Calculated properties

| Compound | Symmetry | System | Theory | Mean atomic volume [Å3/atom] | lab value |
|---|---|---|---|---|---|
| Heusler AuCuZn$_2$ | Fm-3m, cubic | - | DFT (PBE) | 14.6 | volume = 14.38 Å³/atom (diffraction) |
| AgCu$_2$Al | R3m, rhombohedral | at 6 GPa | DFT (r2SCAN) | 13.1 | - |
| PbF$_2$ | Fm-3m, cubic | -1.2% biaxial strain in the (001) plane | DFT (PBE) | 17.7 | unstrained PbF2 (Fm-3m): volume = 17.38 Å³/atom (diffraction) |
| HfSnO$_2$Se$_2$ | Cmmm, orthorhombic | at 16 GPa | DFT (PBEsol) | 15.9 | - |